Ni2Cu (space group P-3m1) by r2SCAN => interband contribution to ε_2 at 0.5 eV 66, interband contribution to ε_2 at 0.75 eV 39, interband contribution to ε_2 at 1 eV 26, interband contribution to ε_2 at 1.25 eV 28, interband contribution to ε_2 at 1.5 eV 24, interband contribution to ε_2 at 2 eV 18
Na3GaCr2S6 (space group C2/m) by r2SCAN => electric field gradient V_zz at Ga 0.69 ×10²¹ V/m², asymmetry parameter of the electric field gradient at Ga 0.30, absolute value of eQV_zz/h at the gallium nucleus 2.86 MHz, highest zero-field quadrupole resonance frequency of the Ga nuclei 1.45 MHz, electric field gradient V_zz at Cr 0.53 ×10²¹ V/m², asymmetry parameter of the electric field gradient at Cr 0.54
Ca(VO)2(PO4)2·4H2O (space group P1) by HSE06 => calculated band-gap energy 3.76 eV
Y2Rh2Ag (space group P4/mbm) by r2SCAN => mean Bader basin volume V_Bader of Y 15.0 Å³, mean Bader basin volume V_Bader of Rh 23.9 Å³, mean Bader basin volume V_Bader of Ag 23.9 Å³
Ca3Zn4Ge2 (space group C2/m) by r2SCAN => mean Bader basin volume V_Bader of Ca 14.3 Å³, mean Bader basin volume V_Bader of Zn 22.1 Å³, mean Bader basin volume V_Bader of Ge 30.3 Å³
ordered Sr0.5Ca0.5TiO3 (space group Pmc21) by HSE06 => calculated band-gap energy 3.88 eV
Ti6Rh5Ge (space group Immm) by r2SCAN => Ti-3d N(E_F) per eV per Ti atom 1.01, Rh-4d N(E_F) per eV per Rh atom 0.37, Ge-4s N(E_F) per eV per Ge atom 0.028, Ge-4p N(E_F) per eV per Ge atom 0.14
Bi3CmRu4O14 (space group R-3m) by r2SCAN => Ru–O nearest-neighbor distance 1.99 Å, closest curium–oxygen separation 2.23 Å, Bi–O nearest-neighbor distance 2.24 Å
Fr2UCl6 (space group P-3m1) by r2SCAN+U => calculated smallest direct band-gap energy E_g,dir 1.90 eV, calculated E_gap with SO coupling 1.53 eV
full-Heusler MnCo2As by r2SCAN => Co–As nearest-neighbor distance 2.48 Å, Mn–Co nearest-neighbor distance 2.48 Å
Cd(VO)2(PO4)2 (space group P21/c) by r2SCAN+U => atomic volume 11.8 Å^3/atom; vs observed: volume = 11.81 Å³/atom (diffraction)
Fe4Ge (space group P-1) by r2SCAN => ΔE_f -0.06 eV/atom
ordered Cs1.5K0.5NaBi (space group P3m1) by r2SCAN+rVV10 => Na–Bi nearest-neighbor distance 3.36 Å, K–Na nearest-neighbor distance 3.79 Å, Cs–Na nearest-neighbor distance 3.89 Å, Cs–Bi nearest-neighbor distance 3.90 Å, Cs–K nearest-neighbor distance 3.95 Å
La2NiMnO6 (space group Fm-3m) by r2SCAN+U => Mn–O nearest-neighbor distance 1.88 Å, Ni–O nearest-neighbor distance 1.98 Å, La–O nearest-neighbor distance 2.73 Å
InS (space group P63/mmc) by r2SCAN+rVV10 => effective mass of electrons 0.19 m₀; vs observed: InS (orthorhombic, Pnnm): electron mass = 0.4 m_e
MgTiCoIr (space group F-43m) by r2SCAN => atomic volume 14.0 Å^3/atom
FeIr3Zn2 (space group Cmmm) by r2SCAN => Fe–Ir nearest-neighbor distance 2.58 Å, Ir–Zn nearest-neighbor distance 2.59 Å
LaRhGa2 (space group Cmmm) by r2SCAN => bare Drude plasma energy 4.40 eV, minimum unscreened plasma energy over polarizations 2.94 eV, ħω of the lowest plasmon 13.07 eV, −Re(ε)/Im(ε) at a wavelength of 633 nm 0.22, solar energy absorption of an opaque layer 40 %, visible light transmittance of a 10 nm film 34 %
MgHg2Se3 (space group Imm2) by r2SCAN+rVV10 shifted to the HSE06 gap => refractive index extrapolated to infinite wavelength 2.75, ε_∞ 7.59, index of refraction at 589 nm 2.91, static electronic birefringence 0.068, birefringence at 589 nm 0.077, direct-transition absorption onset at α = 1 × 10⁴ cm⁻¹ 1.03 eV
C4H4KN3O5 (space group P21/c) by r2SCAN+rVV10 => hole effective mass m_h* at 21° to the [101] axis 8.8 m₀, hole effective mass along [010] 13 m₀
BaLaZn4 (space group Imm2) by r2SCAN => Ba-5d N(E_F) per eV per Ba atom 0.94, La-5d N(E_F) per eV per La atom 1.43, La-4f N(E_F) per eV per La atom 0.15, Zn-3d N(E_F) per eV per Zn atom 0.008
Ti3GaC (space group Cmcm) by r2SCAN => real part of the dielectric function at 633 nm 5.0, ε_2 at 633 nm 19
PbTa3S6 (space group P63/mcm) by r2SCAN (remark: metallic, and in good metals electrons carry most of the heat) => bulk-to-shear modulus ratio 1.60, longitudinal elastic wave velocity (v_l) 4.29 km/s, shear sound velocity 2.50 km/s, average sound velocity 2.78 km/s, θ_Debye 296 K, κ_ph,min 0.66 W/(m·K)
Ta6Mo5Au (space group Immm) by r2SCAN => hyperbolic bandwidth 0.00 eV, mean imaginary dielectric constant ε₂ due to interband transitions at wavelengths of 800 to 2500 nm 58
CaIr4B4 (space group P42/n) by r2SCAN => Fermi-level density of states 0.51 per eV per atom
MnNiSn (space group F-43m) by r2SCAN => ΔE_f -0.20 eV/atom
Zr3MnGa3Ge2 (space group P-62m) by r2SCAN => magnetic moment 0.00 Bohr magnetons per atom
Fe6PdPt3 (space group P21/m) by r2SCAN => atomic volume 13.6 Å^3/atom
BaGa2O4 (space group Cmc21) by r2SCAN => bulk modulus B 80 GPa
SrV3O9 (space group C2221) by r2SCAN => atomic volume 17.0 Å^3/atom
GdCrO4 (space group I4122) by r2SCAN+U => slope of E_g versus pressure 1.8 meV/GPa, calculated band gap volume deformation potential -0.24 eV, calculated hydrostatic deformation potential of the lowest direct gap (dE/d ln V) 0.16 eV, volume dependence of the magnetic moment, ∂ln m/∂ln V 0.06, bulk modulus of elasticity 129 GPa
Sr5Ga2Al3Sn (space group P-6m2) by r2SCAN => electric field gradient V_zz at Ga -3.28 ×10²¹ V/m², asymmetry parameter of the electric field gradient at Ga 0.00, absolute value of eQV_zz/h at the gallium nucleus 13.6 MHz, highest zero-field quadrupole resonance frequency of the Ga nuclei 6.78 MHz, electric field gradient V_zz at Al 0.67 ×10²¹ V/m², asymmetry parameter of the electric field gradient at Al 0.67